A sheet of VGe2As (-1% biaxial strain in its plane) was studied in r²SCAN+rVV10, where its calculated band gap equals 0.0 eV.
Within PBE0@PBE, a 2D sheet of GaInS2 (uniaxial strain ε_yy = -1.5%, y in-plane and ⊥ shortest lattice vector) is found to have a calculated band gap of 3.7 eV.
rutile (titanium dioxide) (uniaxial strain ε = +1% along [001]) was studied in hybrid DFT (HSE06), where its calculated band gap equals 3.4 eV. Experimentally, unstrained TiO2 (rutile, P42/mnm) has a band gap of 3.0 eV.
Within PBE0@PBE, a 2D sheet of tungsten ditelluride (WTe2) is found to have a calculated band gap of 2.1 eV.
titanium nitride (TiN) (biaxial ε_∥ = +2%, (110) plane) was studied in DFT (PBE), where its calculated band gap equals 0.0 eV. Measurements on unstrained TiN (rock-salt (B1), Fm-3m) find a band gap of 0 eV (a metal, no gap).
barium titanium sulfide (BaTiS3) (Amm2) was studied in hybrid DFT (HSE06) (remark: doubtful: the step to a band edge, which was taken from another method's bands, may not hold here), where its calculated band gap equals 0.5 eV. Experimentally, BaTiS3 (quasi-1D hexagonal, P63cm) has a band gap of 0.35 eV (polarised infrared transmission).
NiNbGe2Si2 (F222) was studied in DFT (LDA), where its calculated band gap equals 0.0 eV.
AuLiO (Fddd) (uniaxial strain ε = -1.5% along [100]) was studied in HSE06@PBE, where its calculated band gap equals 1.4 eV.
Within HSE06@PBE, ZnGeO3 (R-3) (on the lattice of ZnSnO3) is found to have a calculated band gap of 2.3 eV.
1T-platinum disulfide (biaxial ε_∥ = -2.4%, (0001) plane) was studied in GW (G0W0 from LDA), where its calculated band gap equals 1.1 eV. Experiment gives unstrained PtS2 (P-3m1) a band gap of 0.95 eV.
Within HSE06@PBE, Zr3HfO8 (Amm2) is found to have a calculated band gap of 6.1 eV.
Within HSE06@PBE, zirconium tetrachloride (ZrCl4) (P2/c) (uniaxial strain ε = -1% along [100]) is found to have a calculated band gap of 5.2 eV.
Within PBEsol0, SiGe3 (P3m1) (biaxial ε_∥ = +1.5%, (0001) plane) is found to have a calculated band gap of 1.3 eV.
Within rVV10, Ga5P3As2 (I-4m2) is found to have a calculated band gap of 1.1 eV. In the lab, GaAs0.4P0.6 (alloy, F-43m) shows a band gap of 2.1 eV (300 K).
AlGaSb2 (R3m) (at p = 0.5 GPa) was studied in SCAN, where its calculated band gap equals 0.3 eV.
MnCdSeTe (R3m) was studied in SCAN (remark: not the ground state), where its calculated band gap equals 0.7 eV.
Within WC, Sn2GeSi (R3m) is found to have a calculated band gap of 0.0 eV.
tantalum diselenide (TaSe2) (R-3m) (in the TaS2 lattice) was studied in LDA (VWN)+SOC, where its calculated band gap equals 0.0 eV. In the lab, unstrained TaSe2 (P63/mmc) shows a band gap of 0 eV (a metal, no gap).
Within DFT (LDA), ReSTe (R3m) (at p = 6 GPa) is found to have a calculated band gap of 0.0 eV.
scandium tantalate (ScTaO4) (Pnc2) was studied in hybrid DFT (HSE06), where its calculated band gap equals 5.2 eV.
Within DFT (r2SCAN), a sheet of Mo2SSe3 (+2% uniaxial strain in its plane, at right angles to a shortest lattice vector) is found to have a calculated band gap of 1.6 eV.
Within DFT (PBE), Y2ScAlO6 (P-6m2) (at 1.5 GPa) is found to have a calculated band gap of 3.1 eV.
Pt3SSe5 (P3m1) was studied in hybrid DFT (HSE06), where its calculated band gap equals 0.0 eV.
ZrGeSi (F222) was studied in MS2, where its calculated band gap equals 0.0 eV.